SCAN run on BiInSb2Te6 (Imm2), neutral Te vacancy (site 6 of 6), 30-atom cell finished: average DOS within approximately ±0.4 eV of the Fermi level = 0.400 states/eV per atom
r2SCAN meta-GGA run on TaW (Cmmm), neutral N interstitial (Nᵢ), 32 atoms per supercell finished: average DOS within approximately ±0.4 eV of the Fermi level = 0.584 states/eV per atom
PW91 run on ZrWAlC (P-6m2), neutral N interstitial, 32-atom cell finished: average DOS within approximately ±0.4 eV of the Fermi level = 0.486 states/eV per atom
r2SCAN meta-GGA run on Ti₇NbN₈ (C2/m) finished: average DOS within approximately ±0.4 eV of the Fermi level = 0.391 states/eV per atom
GGA-PBE run on Nb₃VN₄ (P-6m2), C dopant on a N site (C(N)) (next to 6 Nb), x_C = 25% finished: average DOS within approximately ±0.4 eV of the Fermi level = 0.382 states/eV per atom
DFT-LDA run on Hf3Nb2Ga3 (P63/mcm), neutral Nb-on-Ga antisite, 32-atom cell finished: average DOS within approximately ±0.4 eV of the Fermi level = 0.574 states/eV per atom
PBE+D3(BJ) run on AgO (P4₂/mmc), B dopant on an O site (B(O)), 5% B doping, -0.8% biaxial strain in the (001) plane finished: average DOS within approximately ±0.4 eV of the Fermi level = 0.468 states/eV per atom
r2SCAN meta-GGA run on ordered Ge₀.₄Sn₀.₆ (C2/m), As dopant on a Ge site (As(Ge)) (site 1 of 2), 1 of 12 replaced finished: average DOS within approximately ±0.4 eV of the Fermi level = 0.181 states/eV per atom
GGA-PBEsol run on In₃NAs₂ (P3m1) finished: average DOS within approximately ±0.4 eV of the Fermi level = 0.136 states/eV per atom
r2SCAN meta-GGA run on ullmannite-type NiSbSe finished: average DOS within approximately ±0.4 eV of the Fermi level = 0.431 states/eV per atom
r2SCAN meta-GGA run on TiRuO₄ (P-42₁m), neutral O vacancy (V(O)) (next to 1 Ru and 2 Ti), 24 atoms per supercell finished: average DOS within approximately ±0.4 eV of the Fermi level = 0.410 states/eV per atom
rev-vdW-DF2 run on ordered Sn₀.₅Ge₀.₂₅Si₀.₂₅ (P3m1), neutral Sn vacancy (V(Sn)) (next to 1 Ge and 3 Sn), 32 atoms per supercell finished: average DOS within approximately ±0.4 eV of the Fermi level = 0.286 states/eV per atom
GGA-PBE run on MnGa₄ (Im-3m) finished: average DOS within approximately ±0.4 eV of the Fermi level = 0.349 states/eV per atom, largest local spin magnetic moment μ_spin = 1.212 μ_B; vs observed: ordered moment = 0.8 μB (cubic PtHg4 type, for Mn, 1.5 K, neutron powder diffraction)
r2SCAN meta-GGA run on HfC (I4/mmm) finished: average DOS within approximately ±0.4 eV of the Fermi level = 0.124 states/eV per atom
GGA-PBEsol run on Zr3C (P6322) finished: average DOS within approximately ±0.4 eV of the Fermi level = 0.985 states/eV per atom
GGA-PBE run on LaCu₂Pt₃ (Cmmm) finished: average DOS within approximately ±0.4 eV of the Fermi level = 0.443 states/eV per atom
GGA-PBE run on Nb2CN (Imm2) finished: average DOS within approximately ±0.4 eV of the Fermi level = 0.502 states/eV per atom
GGA-PBEsol run on D022 NbAl₃ (I4/mmm) finished: average DOS within approximately ±0.4 eV of the Fermi level = 0.156 states/eV per atom
GGA-PBEsol run on CoSi₂ (I4/mmm), with +1% equibiaxial strain applied parallel to (001) finished: average DOS within approximately ±0.4 eV of the Fermi level = 0.358 states/eV per atom
DFT-LDA run on La2Sb (I4/mmm) finished: average DOS within approximately ±0.4 eV of the Fermi level = 1.137 states/eV per atom
PBE+D3 run on CdSn₃O₄, Ag dopant on a Sn site (Ag(Sn)) (site 2 of 2) in a sheet, x_Ag = 16.7% finished: average DOS within approximately ±0.4 eV of the Fermi level = 0.275 states/eV per atom
DFT-LDA run on ordered Zr₀.₂₅Ti₁.₇₅N (Amm2), neutral N vacancy (V(N)) (site 1 of 3), 24 atoms per supercell finished: average DOS within approximately ±0.4 eV of the Fermi level = 0.673 states/eV per atom
r2SCAN meta-GGA run on RuCuAl₄ (P4/mmm) finished: average DOS within approximately ±0.4 eV of the Fermi level = 0.460 states/eV per atom
GGA-PBE run on HfNi3 (P63/mmc), Zr substituting for Hf, 1 in 6 finished: average DOS within approximately ±0.4 eV of the Fermi level = 0.382 states/eV per atom
GGA-PBEsol run on Ti₂NbVSi₈ (C222) finished: average DOS within approximately ±0.4 eV of the Fermi level = 0.319 states/eV per atom, TiVSi₄–TiNbSi₄ mixing energy (F222 endmembers as reference) = 1.682 meV/atom
GFN1-xTB (tight binding) run on ZrMoS₄ (P-6m2) (remark: doubtful: it relaxed to a cell whose proportions differ from the given one's by over 8%) finished: average DOS within approximately ±0.4 eV of the Fermi level = 0.219 states/eV per atom, G_VRH = 20.28 GPa, Young's modulus (Voigt–Reuss–Hill average) = 53.99 GPa, elastic modulus C11 = 128.2 GPa, elastic modulus C12 = 54.92 GPa, elastic modulus C13 = 16.97 GPa
MS2 run on LaFe₄Sb₁₂ (Im-3), Ru dopant on a Fe site (Ru(Fe)), x_Ru = 25% (remark: doubtful) finished: average DOS within approximately ±0.4 eV of the Fermi level = 0.226 states/eV per atom, DOS spin polarization near E_F = -69.34 %
PBE+rVV10L run on SbNbS₄ (P-6m2) finished: average DOS within approximately ±0.4 eV of the Fermi level = 0.557 states/eV per atom
GGA-PBEsol run on Al₄NAs₂Sb (Pmm2) finished: average DOS within approximately ±0.4 eV of the Fermi level = 0.098 states/eV per atom
LAK run on BaTiTe₃ (P6₃/mmc) finished: average DOS within approximately ±0.4 eV of the Fermi level = 0.365 states/eV per atom
WC run on Ba2SrPt3Sb3 (R32) finished: average DOS within approximately ±0.4 eV of the Fermi level = 0.549 states/eV per atom
GGA-PBE run on NiAl2O4 (Fd-3m), Sb substituting for Ni, 1 in 4 finished: average DOS within approximately ±0.4 eV of the Fermi level = 0.265 states/eV per atom, DOS spin polarization near E_F = -98.95 %, total magnetization of the cell = 5 μ_B, largest local spin magnetic moment μ_spin = 1.445 μ_B